Relaxed structures from a DFT study of Ag on Li's site in LiNbO3 (R3c)

They can include metastable forms and reference structures, such as a clean host or a free molecule. Learned potentials proposed many of the starting structures, and made any amorphous part.

A periodic cell (AgLi15Nb16O48, charge +4), relaxed in DD-RSH-CAM:
80
Lattice="-5.1376 -8.8986 0 -10.2753 0 0 -5.1376 -2.9662 -9.2559" pbc="T T T"
Ag -5.129 -2.966 -9.005
Nb -17.781 -10.354 -8.626
Nb -12.946 -10.23 -8.622
Nb -15.48 -6.108 -8.62
Nb -10.266 -5.932 -8.52
O -9.394 -10.659 -7.751
O -12.232 -8.861 -7.654
O -9.24 -7.213 -7.653
O -11.89 -6.191 -7.657
O -6.755 -6.168 -7.659
O -9.674 -4.407 -7.652
O -14.792 -4.326 -7.749
O -11.817 -2.768 -7.659
O -6.613 -2.816 -7.746
O -14.415 -10.623 -7.64
O -17.382 -8.894 -7.636
O -14.415 -7.186 -7.634
Li -10.294 -8.838 -7.005
Li -12.764 -4.457 -7.013
Li -7.741 -4.505 -7.01
Li -15.401 -8.901 -6.815
Nb -12.836 -7.381 -6.19
Nb -7.727 -7.431 -6.191
Nb -10.242 -2.981 -6.193
Nb -5.127 -2.967 -6.063
O -15.988 -10.354 -5.352
O -13.859 -8.679 -5.353
O -10.924 -10.353 -5.296
O -8.745 -8.718 -5.346
O -16.375 -7.67 -5.345
O -11.217 -7.644 -5.298
O -13.444 -5.862 -5.343
O -8.309 -5.894 -5.305
O -11.28 -4.262 -5.308
O -6.102 -4.294 -5.287
O -8.62 -3.222 -5.339
O -13.766 -3.147 -5.289
Li -10.265 -5.933 -4.76
Li -12.913 -10.375 -4.676
Li -17.926 -10.314 -4.675
Li -15.368 -6.002 -4.673
Nb -15.402 -8.897 -3.904
Nb -10.32 -8.869 -3.902
Nb -7.694 -4.509 -3.906
Nb -12.779 -4.416 -3.906
O -6.759 -9.153 -3.049
O -11.891 -9.106 -2.98
O -14.803 -7.367 -3.044
O -9.653 -7.366 -2.994
O -6.713 -5.751 -2.972
O -11.815 -5.745 -2.992
O -9.33 -4.69 -2.994
O -4.164 -4.69 -3.003
O -12.201 -2.945 -2.977
O -7.096 -2.941 -3.004
O -9.241 -1.292 -3.044
O -4.128 -1.273 -2.999
Li -7.646 -7.46 -2.419
Li -12.894 -7.44 -2.415
Li -10.257 -2.901 -2.412
Li -5.127 -2.965 -2.309
Nb -10.264 -5.929 -1.725
Nb -5.026 -5.866 -1.657
Nb -7.697 -1.604 -1.655
Nb -2.666 -1.424 -1.653
O -13.616 -8.886 -0.675
O -8.319 -8.834 -0.731
O -6.037 -7.359 -0.674
O -11.267 -7.245 -0.719
O -13.758 -6.172 -0.721
O -8.634 -6.14 -0.711
O -10.903 -4.41 -0.716
O -5.716 -4.444 -0.708
O -8.731 -2.792 -0.727
O -3.564 -2.737 -0.712
O -6.12 -1.726 -0.703
O -11.154 -1.557 -0.67
Li -7.625 -4.373 -0.007
Li -2.661 -4.421 -0.009
Li -5.103 -0.097 -0.008

A periodic cell (AgLi15Nb16O48, charge +2, net moment 2 μB), relaxed in DD-RSH-CAM with forces of up to 0.12 eV/Å left:
80
Lattice="-5.1376 -8.8986 0 -10.2753 0 0 -5.1376 -2.9662 -9.2559" pbc="T T T"
Ag -5.127 -2.964 -9.149
Nb -17.843 -10.353 -8.578
Nb -12.914 -10.291 -8.571
Nb -15.442 -6.049 -8.57
Nb -10.266 -5.931 -8.521
O -9.323 -10.62 -7.689
O -12.227 -8.858 -7.652
O -9.246 -7.217 -7.651
O -11.893 -6.183 -7.657
O -6.758 -6.172 -7.658
O -14.792 -4.408 -7.687
O -9.666 -4.405 -7.653
O -11.818 -2.773 -7.653
O -6.683 -2.776 -7.683
O -14.456 -10.602 -7.646
O -17.349 -8.871 -7.64
O -14.41 -7.23 -7.639
Li -10.266 -8.881 -6.986
Li -12.817 -4.46 -6.985
Li -7.716 -4.459 -6.991
Li -15.4 -8.902 -6.863
Nb -12.827 -7.402 -6.196
Nb -7.713 -7.414 -6.196
Nb -10.263 -2.978 -6.197
Nb -5.129 -2.966 -6.142
O -16.007 -10.352 -5.343
O -10.892 -10.344 -5.33
O -13.848 -8.695 -5.343
O -8.72 -8.715 -5.348
O -16.366 -7.651 -5.335
O -11.211 -7.64 -5.317
O -13.452 -5.884 -5.347
O -8.316 -5.89 -5.326
O -11.28 -4.267 -5.325
O -6.13 -4.27 -5.323
O -13.777 -3.181 -5.321
O -8.637 -3.2 -5.342
Li -17.951 -10.364 -4.662
Li -12.857 -10.369 -4.657
Li -15.397 -5.956 -4.654
Li -10.266 -5.93 -4.692
Nb -15.403 -8.897 -3.894
Nb -10.277 -8.879 -3.906
Nb -7.707 -4.468 -3.91
Nb -12.81 -4.448 -3.908
O -11.876 -9.132 -3.029
O -6.754 -9.143 -3.03
O -14.797 -7.375 -3.026
O -9.645 -7.374 -3.009
O -11.827 -5.752 -3.009
O -6.7 -5.726 -3.021
O -9.332 -4.682 -3.013
O -4.183 -4.687 -3.029
O -12.23 -2.946 -3.023
O -7.088 -2.929 -3.027
O -9.253 -1.289 -3.025
O -4.122 -1.29 -3.023
Li -12.862 -7.461 -2.362
Li -10.291 -2.916 -2.354
Li -7.641 -7.427 -2.349
Li -5.131 -2.97 -2.331
Nb -10.263 -5.927 -1.657
Nb -5.079 -5.873 -1.627
Nb -7.676 -1.555 -1.628
Nb -2.634 -1.469 -1.626
O -13.421 -8.851 -0.752
O -6.164 -7.206 -0.753
O -8.314 -8.861 -0.713
O -11.265 -7.226 -0.711
O -13.784 -6.158 -0.703
O -8.652 -6.149 -0.703
O -10.887 -4.423 -0.71
O -5.737 -4.407 -0.716
O -8.71 -2.778 -0.71
O -3.582 -2.772 -0.715
O -11.224 -1.746 -0.747
O -6.079 -1.722 -0.71
Li -7.652 -4.416 -0.009
Li -2.611 -4.423 -0.011
Li -5.115 -0.056 -0.016

A periodic cell (AgLi15Nb16O48, charge +1, net moment 1 μB), relaxed in DD-RSH-CAM:
80
Lattice="-5.1376 -8.8986 0 -10.2753 0 0 -5.1376 -2.9662 -9.2559" pbc="T T T"
Nb -12.908 -10.315 -8.578
Nb -15.437 -6.008 -8.571
Nb -17.927 -10.334 -8.512
Nb -10.266 -5.929 -8.538
O -14.468 -10.6 -7.66
O -12.229 -8.862 -7.667
O -17.309 -8.831 -7.657
O -14.409 -7.232 -7.662
O -9.25 -7.217 -7.663
O -11.9 -6.181 -7.675
O -6.756 -6.149 -7.655
O -14.806 -4.393 -7.736
O -9.663 -4.411 -7.666
O -11.815 -2.771 -7.667
O -6.68 -2.745 -7.706
O -9.225 -10.532 -7.545
Li -10.259 -8.875 -6.965
Li -12.842 -4.454 -7.028
Li -7.704 -4.438 -6.985
Li -15.4 -8.892 -6.906
Nb -12.837 -7.416 -6.227
Nb -7.705 -7.408 -6.215
Nb -10.281 -2.97 -6.222
Nb -5.133 -2.952 -6.201
O -16.025 -10.354 -5.353
O -13.856 -8.705 -5.361
O -13.467 -5.902 -5.365
O -11.281 -4.277 -5.35
O -6.146 -4.25 -5.367
O -13.794 -3.22 -5.353
O -8.651 -3.19 -5.36
O -10.898 -10.345 -5.346
O -8.71 -8.696 -5.346
O -16.362 -7.64 -5.335
O -11.216 -7.645 -5.346
O -8.319 -5.885 -5.346
Li -17.979 -10.39 -4.677
Li -12.853 -10.375 -4.674
Li -15.422 -5.928 -4.68
Li -10.26 -5.939 -4.683
Nb -15.413 -8.893 -3.906
Nb -10.281 -8.885 -3.925
Nb -12.818 -4.469 -3.946
Nb -7.723 -4.452 -3.925
O -6.696 -5.716 -3.055
O -4.194 -4.694 -3.05
O -12.26 -2.951 -3.086
O -4.142 -1.308 -3.059
O -11.887 -9.127 -3.049
O -6.758 -9.147 -3.031
O -14.797 -7.387 -3.026
O -9.646 -7.382 -3.035
O -11.832 -5.756 -3.029
O -9.332 -4.675 -3.036
O -7.093 -2.918 -3.045
O -9.271 -1.289 -3.032
Li -7.657 -7.412 -2.37
Li -5.141 -2.962 -2.359
Li -10.314 -2.945 -2.364
Li -12.852 -7.459 -2.323
Nb -10.284 -5.955 -1.631
Nb -5.089 -5.857 -1.647
Nb -7.687 -1.526 -1.634
Nb -2.641 -1.501 -1.642
O -13.392 -8.828 -0.77
O -6.187 -7.182 -0.799
O -3.64 -2.801 -0.752
O -11.312 -1.918 -0.807
O -8.311 -8.887 -0.713
O -11.265 -7.228 -0.72
O -13.801 -6.153 -0.695
O -8.648 -6.163 -0.724
O -10.878 -4.461 -0.699
O -5.766 -4.41 -0.73
O -8.718 -2.765 -0.727
O -6.093 -1.714 -0.715
Ag -5.162 -8.879 -0.044
Li -7.683 -4.422 -0.031
Li -2.593 -4.424 -0.028
Li -5.157 -0.026 -0.019

A periodic cell (AgLi15Nb16O48), relaxed in DD-RSH-CAM with forces of up to 0.12 eV/Å left:
80
Lattice="-5.1376 -8.8986 0 -10.2753 0 0 -5.1376 -2.9662 -9.2559" pbc="T T T"
Nb -17.959 -10.363 -8.524
Nb -12.864 -10.368 -8.524
Nb -15.406 -5.956 -8.524
Nb -10.271 -5.929 -8.528
O -14.488 -10.598 -7.657
O -17.34 -8.849 -7.653
O -14.406 -7.251 -7.653
O -9.264 -7.224 -7.654
O -11.9 -6.167 -7.658
O -9.66 -4.411 -7.653
O -9.285 -10.589 -7.617
O -12.227 -8.864 -7.639
O -6.759 -6.163 -7.644
O -14.799 -4.46 -7.616
O -11.836 -2.772 -7.639
O -6.738 -2.748 -7.614
Li -15.409 -8.9 -6.95
Li -10.262 -8.901 -6.96
Li -12.848 -4.455 -6.962
Li -7.704 -4.443 -6.961
Nb -12.843 -7.421 -6.223
Nb -7.696 -7.407 -6.223
Nb -10.284 -2.958 -6.224
Nb -5.138 -2.963 -6.237
O -10.868 -10.339 -5.357
O -13.467 -5.908 -5.35
O -6.16 -4.241 -5.356
O -16.029 -10.346 -5.338
O -13.85 -8.708 -5.337
O -8.7 -8.705 -5.35
O -16.362 -7.636 -5.328
O -11.216 -7.638 -5.339
O -8.324 -5.887 -5.349
O -11.288 -4.264 -5.346
O -13.8 -3.212 -5.349
O -8.663 -3.177 -5.342
Li -12.815 -10.371 -4.668
Li -5.154 -5.909 -4.666
Li -12.848 -1.503 -4.667
Li -10.272 -5.927 -4.64
Nb -15.409 -8.896 -3.903
Nb -10.261 -8.884 -3.932
Nb -12.837 -4.462 -3.932
Nb -7.719 -4.441 -3.932
O -11.876 -9.146 -3.079
O -6.694 -5.713 -3.075
O -12.254 -2.94 -3.073
O -6.748 -9.135 -3.013
O -14.805 -7.389 -3.006
O -9.643 -7.386 -3.032
O -11.85 -5.75 -3.033
O -9.33 -4.663 -3.037
O -4.206 -4.676 -3.043
O -7.077 -2.92 -3.04
O -9.27 -1.28 -3.005
O -4.128 -1.305 -3.039
Li -12.821 -7.449 -2.326
Li -7.68 -7.384 -2.33
Li -10.314 -2.964 -2.325
Li -5.134 -2.966 -2.346
Nb -10.274 -5.929 -1.59
Nb -5.127 -5.856 -1.626
Nb -7.649 -1.526 -1.626
Nb -2.636 -1.506 -1.626
O -13.223 -8.822 -0.78
O -6.299 -7.041 -0.782
O -11.307 -1.928 -0.773
O -8.307 -8.888 -0.698
O -11.253 -7.208 -0.691
O -13.824 -6.156 -0.689
O -8.684 -6.136 -0.681
O -10.893 -4.444 -0.693
O -5.758 -4.369 -0.73
O -3.613 -2.8 -0.728
O -8.698 -2.748 -0.695
O -6.046 -1.726 -0.722
Ag -15.412 -8.895 -0.465
Li -10.287 -8.897 -0.018
Li -7.692 -4.456 -0.013
Li -2.562 -4.429 -0.013

A periodic cell (AgLi15Nb16O48, charge -1, net moment 1 μB), relaxed in DD-RSH-CAM with forces of up to 0.16 eV/Å left:
80
Lattice="-5.1376 -8.8986 0 -10.2753 0 0 -5.1376 -2.9662 -9.2559" pbc="T T T"
Nb -12.841 -10.401 -8.577
Nb -10.265 -5.969 -8.576
Nb -17.964 -10.361 -8.528
Nb -15.406 -5.948 -8.531
O -17.334 -8.854 -7.652
O -14.418 -7.248 -7.658
O -9.258 -7.241 -7.654
O -14.495 -10.6 -7.648
O -9.292 -10.582 -7.625
O -12.27 -8.876 -7.585
O -11.905 -6.157 -7.643
O -6.761 -6.163 -7.649
O -14.795 -4.457 -7.624
O -9.693 -4.425 -7.625
O -11.849 -2.77 -7.645
O -6.728 -2.764 -7.609
Li -15.393 -8.907 -6.966
Li -10.283 -8.911 -6.969
Li -12.837 -4.454 -6.967
Li -7.717 -4.452 -6.979
Nb -12.808 -7.421 -6.27
Nb -10.243 -2.953 -6.279
Nb -7.702 -7.41 -6.228
Nb -5.148 -2.965 -6.246
O -10.875 -10.34 -5.359
O -8.33 -5.888 -5.354
O -6.151 -4.252 -5.355
O -13.804 -3.2 -5.365
O -16.025 -10.34 -5.327
O -13.858 -8.653 -5.289
O -8.695 -8.714 -5.347
O -16.371 -7.628 -5.332
O -11.2 -7.635 -5.339
O -13.469 -5.896 -5.343
O -11.29 -4.22 -5.315
O -8.645 -3.177 -5.345
Li -12.817 -10.351 -4.68
Li -15.417 -5.922 -4.674
Li -10.273 -5.909 -4.653
Li -12.832 -1.522 -4.673
Nb -15.396 -8.931 -3.953
Nb -12.824 -4.487 -3.987
Nb -10.262 -8.88 -3.934
Nb -7.717 -4.437 -3.936
O -11.881 -9.14 -3.081
O -6.704 -5.715 -3.079
O -6.756 -9.132 -2.995
O -14.851 -7.406 -2.958
O -9.636 -7.387 -3.032
O -11.844 -5.759 -3.042
O -9.331 -4.662 -3.043
O -4.206 -4.665 -3.035
O -12.293 -2.941 -3.047
O -7.068 -2.923 -3.039
O -9.262 -1.296 -3.01
O -4.146 -1.304 -3.038
Li -12.834 -7.455 -2.345
Li -7.666 -7.386 -2.331
Li -10.333 -2.976 -2.349
Li -5.12 -2.974 -2.337
Nb -5.081 -5.863 -1.679
Nb -2.601 -1.503 -1.673
Nb -10.286 -5.932 -1.595
Nb -7.653 -1.528 -1.626
O -13.241 -8.832 -0.775
O -11.289 -1.924 -0.771
O -8.306 -8.88 -0.693
O -11.256 -7.222 -0.699
O -6.317 -6.978 -0.722
O -13.8 -6.156 -0.695
O -8.705 -6.126 -0.682
O -10.907 -4.443 -0.702
O -5.749 -4.353 -0.711
O -8.692 -2.761 -0.697
O -3.609 -2.754 -0.691
O -6.053 -1.71 -0.728
Ag -15.438 -8.857 -0.536
Li -7.673 -4.479 -0.021
Li -2.562 -4.416 -0.025
Li -5.13 -0.008 -0.022

A periodic cell (AgLi15Nb16O48, charge +2), relaxed in DD-RSH-CAM with forces of up to 0.15 eV/Å left:
80
Lattice="-5.1376 -8.8986 0 -10.2753 0 0 -5.1376 -2.9662 -9.2559" pbc="T T T"
Ag -10.293 -11.821 -9.154
Nb -12.935 -10.267 -8.628
Nb -15.48 -6.066 -8.627
Nb -17.919 -10.31 -8.478
Nb -10.259 -5.927 -8.539
O -14.814 -4.306 -7.838
O -6.61 -2.76 -7.785
O -14.433 -10.61 -7.656
O -12.228 -8.863 -7.677
O -14.406 -7.195 -7.663
O -9.237 -7.21 -7.661
O -11.894 -6.186 -7.676
O -6.753 -6.13 -7.653
O -9.662 -4.41 -7.669
O -11.8 -2.763 -7.674
O -17.286 -8.814 -7.648
O -9.187 -10.486 -7.475
Li -12.814 -4.447 -7.065
Li -10.26 -8.843 -6.962
Li -7.703 -4.45 -6.997
Li -15.389 -8.883 -6.878
Nb -12.832 -7.405 -6.224
Nb -7.71 -7.409 -6.202
Nb -10.27 -2.976 -6.217
Nb -5.123 -2.938 -6.162
O -16.016 -10.358 -5.359
O -13.861 -8.696 -5.374
O -13.467 -5.89 -5.371
O -6.126 -4.251 -5.362
O -8.639 -3.198 -5.361
O -10.924 -10.345 -5.323
O -8.718 -8.68 -5.329
O -16.362 -7.641 -5.334
O -11.219 -7.647 -5.338
O -8.309 -5.878 -5.334
O -11.275 -4.283 -5.343
O -13.785 -3.217 -5.341
Li -17.971 -10.367 -4.681
Li -12.884 -10.373 -4.676
Li -15.412 -5.947 -4.692
Li -10.249 -5.946 -4.71
Nb -12.801 -4.467 -3.956
Nb -15.415 -8.89 -3.912
Nb -10.306 -8.894 -3.911
Nb -7.725 -4.467 -3.911
O -12.263 -2.958 -3.087
O -4.157 -1.308 -3.061
O -6.765 -9.157 -3.047
O -11.902 -9.108 -3.011
O -14.796 -7.382 -3.038
O -9.649 -7.38 -3.026
O -11.824 -5.762 -3.02
O -6.701 -5.727 -3.022
O -9.332 -4.678 -3.028
O -4.18 -4.705 -3.035
O -7.104 -2.918 -3.029
O -9.268 -1.292 -3.048
Li -7.653 -7.444 -2.403
Li -5.144 -2.954 -2.354
Li -10.313 -2.94 -2.402
Li -12.883 -7.459 -2.318
Nb -10.306 -5.995 -1.668
Nb -5.056 -5.848 -1.664
Nb -7.713 -1.547 -1.639
Nb -2.641 -1.495 -1.646
O -6.088 -7.291 -0.762
O -3.66 -2.794 -0.761
O -11.315 -1.919 -0.826
O -8.308 -8.878 -0.723
O -13.554 -8.845 -0.728
O -11.281 -7.246 -0.73
O -13.785 -6.157 -0.692
O -8.626 -6.168 -0.745
O -10.885 -4.48 -0.693
O -5.763 -4.442 -0.72
O -8.732 -2.785 -0.744
O -6.133 -1.706 -0.702
Li -7.671 -4.399 -0.03
Li -2.631 -4.419 -0.033
Li -5.161 -0.048 -0.02

A periodic cell (AgLi15Nb16O48, charge +3, net moment 1 μB), relaxed in HSE06 with forces of up to 0.22 eV/Å left:
80
Lattice="-5.1376 -8.8986 0 -10.2753 0 0 -5.1376 -2.9662 -9.2559" pbc="T T T"
Li -12.766 -7.347 -9.245
Li -10.23 -3.043 -9.24
Ag -5.095 -2.994 -9.065
Nb -17.803 -10.353 -8.617
Nb -12.92 -10.241 -8.61
Nb -15.472 -6.129 -8.6
Nb -10.264 -5.935 -8.521
O -6.611 -2.826 -7.766
O -9.367 -10.677 -7.746
O -9.252 -7.246 -7.66
O -11.905 -6.179 -7.657
O -6.773 -6.164 -7.652
O -9.642 -4.406 -7.657
O -11.817 -2.791 -7.667
O -14.437 -10.613 -7.649
O -17.35 -8.881 -7.641
O -12.195 -8.86 -7.639
O -14.418 -7.266 -7.636
O -14.742 -4.463 -7.609
Li -10.279 -8.853 -6.975
Li -12.774 -4.468 -6.978
Li -7.715 -4.473 -7.02
Li -15.393 -8.916 -6.808
Nb -12.833 -7.384 -6.184
Nb -7.721 -7.423 -6.189
Nb -10.261 -2.976 -6.207
Nb -5.124 -2.963 -6.105
O -16.014 -10.34 -5.358
O -8.73 -8.741 -5.352
O -10.928 -10.332 -5.318
O -13.846 -8.706 -5.342
O -16.362 -7.645 -5.338
O -11.202 -7.622 -5.3
O -13.476 -5.865 -5.349
O -8.346 -5.886 -5.325
O -11.293 -4.276 -5.343
O -6.124 -4.289 -5.325
O -8.619 -3.191 -5.346
O -13.764 -3.121 -5.285
Li -12.895 -10.372 -4.66
Li -10.286 -5.917 -4.74
Li -17.929 -10.326 -4.649
Li -15.393 -5.963 -4.634
Nb -15.391 -8.894 -3.898
Nb -10.299 -8.887 -3.901
Nb -7.71 -4.477 -3.934
Nb -12.816 -4.418 -3.899
O -11.894 -9.099 -2.997
O -6.76 -9.137 -3.04
O -14.783 -7.361 -3.031
O -9.619 -7.367 -2.993
O -11.834 -5.768 -3.013
O -6.703 -5.736 -3.042
O -9.352 -4.661 -3.008
O -4.186 -4.655 -3.032
O -12.179 -2.936 -2.989
O -7.069 -2.926 -3.026
O -9.247 -1.311 -3.041
O -4.128 -1.3 -3.004
Li -12.891 -7.425 -2.392
Li -7.607 -7.433 -2.374
Li -10.264 -2.908 -2.392
Li -5.116 -2.983 -2.296
Nb -10.265 -5.939 -1.719
Nb -5.098 -5.88 -1.628
Nb -7.674 -1.6 -1.644
Nb -2.637 -1.447 -1.635
O -6.194 -7.183 -0.776
O -13.568 -8.894 -0.71
O -8.324 -8.85 -0.721
O -11.281 -7.263 -0.737
O -13.787 -6.168 -0.703
O -8.672 -6.11 -0.679
O -10.931 -4.416 -0.716
O -5.737 -4.373 -0.735
O -8.704 -2.811 -0.709
O -3.545 -2.77 -0.706
O -6.079 -1.697 -0.706
O -11.139 -1.621 -0.691
Li -2.659 -4.445 -0.003

A periodic cell (AgLi15Nb16O48, charge +3, net moment 1 μB), relaxed in DD-RSH-CAM with forces of up to 0.14 eV/Å left:
80
Lattice="-5.1376 -8.8986 0 -10.2753 0 0 -5.1376 -2.9662 -9.2559" pbc="T T T"
Li -10.224 -3.046 -9.248
Ag -15.353 -3.008 -9.072
Nb -17.807 -10.357 -8.621
Nb -12.914 -10.24 -8.617
Nb -15.492 -6.18 -8.646
Nb -10.265 -5.935 -8.525
O -6.569 -2.817 -7.778
O -9.348 -10.729 -7.738
O -9.248 -7.223 -7.657
O -11.888 -6.192 -7.651
O -6.762 -6.19 -7.667
O -9.665 -4.408 -7.656
O -11.804 -2.77 -7.666
O -14.412 -10.637 -7.647
O -17.386 -8.891 -7.64
O -12.218 -8.861 -7.638
O -14.417 -7.248 -7.644
O -14.689 -4.562 -7.491
Li -10.279 -8.855 -6.989
Li -12.716 -4.467 -6.956
Li -7.718 -4.474 -7.036
Li -15.397 -8.92 -6.805
Nb -12.831 -7.384 -6.189
Nb -7.724 -7.426 -6.194
Nb -10.255 -2.968 -6.208
Nb -5.129 -2.938 -6.093
O -15.991 -10.337 -5.356
O -10.922 -10.323 -5.304
O -13.855 -8.68 -5.341
O -8.738 -8.717 -5.345
O -16.376 -7.66 -5.34
O -11.218 -7.636 -5.295
O -13.447 -5.864 -5.348
O -8.323 -5.886 -5.332
O -6.13 -4.256 -5.322
O -11.293 -4.249 -5.341
O -8.629 -3.2 -5.345
O -13.782 -3.127 -5.272
Li -10.284 -5.913 -4.751
Li -12.905 -10.363 -4.66
Li -17.925 -10.317 -4.648
Li -15.386 -5.961 -4.64
Nb -15.392 -8.889 -3.9
Nb -10.303 -8.891 -3.897
Nb -7.712 -4.472 -3.939
Nb -12.823 -4.408 -3.896
O -6.695 -5.711 -3.056
O -11.881 -9.109 -2.988
O -6.744 -9.147 -3.032
O -14.808 -7.357 -3.035
O -9.634 -7.369 -2.997
O -11.83 -5.748 -3.017
O -9.338 -4.69 -3.011
O -4.173 -4.661 -3.036
O -12.194 -2.933 -2.986
O -7.099 -2.926 -3.021
O -9.24 -1.286 -3.04
O -4.118 -1.27 -2.993
Li -12.904 -7.426 -2.405
Li -7.609 -7.419 -2.39
Li -10.262 -2.903 -2.408
Li -5.113 -2.971 -2.302
Nb -10.271 -5.96 -1.738
Nb -5.113 -5.877 -1.625
Nb -7.68 -1.603 -1.64
Nb -2.619 -1.446 -1.628
O -6.248 -7.096 -0.791
O -13.557 -8.917 -0.696
O -8.298 -8.848 -0.722
O -11.296 -7.251 -0.741
O -13.812 -6.199 -0.699
O -8.718 -6.131 -0.664
O -10.941 -4.433 -0.728
O -5.706 -4.353 -0.737
O -8.72 -2.81 -0.717
O -3.542 -2.74 -0.698
O -6.1 -1.708 -0.701
O -11.137 -1.639 -0.671
Li -2.687 -4.452 -0.013
Li -7.615 -4.379 -0.003

A periodic cell (AgLi15Nb16O48, charge +1, atomic moments summing to 0.9 μB), relaxed in r2SCAN with forces of up to 0.28 eV/Å left:
80
Lattice="-5.1376 -8.8986 0 -10.2753 0 0 -5.1376 -2.9662 -9.2559" pbc="T T T"
Li -12.814 -7.403 -9.253
Li -10.26 -2.997 -9.253
Li -7.721 -7.392 -9.243
Nb -17.892 -10.348 -8.577
Nb -12.899 -10.32 -8.573
Nb -15.396 -5.999 -8.518
Nb -10.275 -5.937 -8.543
O -9.357 -10.583 -7.699
O -14.539 -10.544 -7.673
O -17.276 -8.835 -7.661
O -12.146 -8.85 -7.658
O -14.42 -7.366 -7.663
O -9.281 -7.298 -7.672
O -11.957 -6.129 -7.673
O -6.823 -6.125 -7.675
O -9.601 -4.378 -7.68
O -11.858 -2.85 -7.671
O -6.707 -2.841 -7.722
O -14.712 -4.524 -7.545
Li -10.265 -8.906 -6.958
Li -7.709 -4.448 -6.997
Li -15.414 -8.912 -6.868
Li -12.827 -4.472 -6.936
Nb -12.838 -7.419 -6.222
Nb -7.708 -7.406 -6.229
Nb -10.284 -2.971 -6.235
Nb -5.127 -2.978 -6.214
O -16.092 -10.322 -5.36
O -10.953 -10.329 -5.373
O -8.693 -8.789 -5.375
O -16.314 -7.593 -5.353
O -11.155 -7.598 -5.355
O -13.524 -5.887 -5.351
O -8.414 -5.864 -5.363
O -11.271 -4.341 -5.361
O -6.148 -4.321 -5.368
O -13.73 -3.134 -5.352
O -8.598 -3.127 -5.378
O -13.831 -8.78 -5.345
Li -12.837 -10.377 -4.651
Li -10.289 -5.94 -4.651
Li -17.971 -10.376 -4.644
Li -5.145 -5.932 -4.649
Nb -7.735 -4.458 -3.957
Nb -15.407 -8.898 -3.91
Nb -10.269 -8.879 -3.937
Nb -12.828 -4.449 -3.934
O -11.935 -9.091 -3.067
O -6.717 -5.779 -3.093
O -4.257 -4.601 -3.075
O -12.163 -2.917 -3.059
O -7.019 -2.901 -3.068
O -4.143 -1.374 -3.058
O -6.808 -9.077 -3.033
O -14.743 -7.35 -3.033
O -9.576 -7.358 -3.044
O -11.868 -5.831 -3.045
O -9.401 -4.615 -3.043
O -9.291 -1.36 -3.026
Li -12.859 -7.454 -2.342
Li -7.674 -7.393 -2.335
Li -5.135 -2.966 -2.33
Li -10.303 -2.946 -2.297
Nb -5.117 -5.858 -1.651
Nb -7.661 -1.563 -1.656
Nb -10.292 -5.912 -1.643
Nb -2.627 -1.486 -1.644
O -13.438 -8.821 -0.811
O -6.274 -7.104 -0.821
O -5.822 -4.323 -0.759
O -11.189 -1.776 -0.783
O -8.378 -8.847 -0.725
O -11.258 -7.305 -0.733
O -13.765 -6.11 -0.71
O -8.65 -6.083 -0.698
O -10.979 -4.413 -0.72
O -3.566 -2.851 -0.729
O -8.691 -2.837 -0.702
O -6.014 -1.65 -0.735
Ag -15.402 -8.893 -0.048
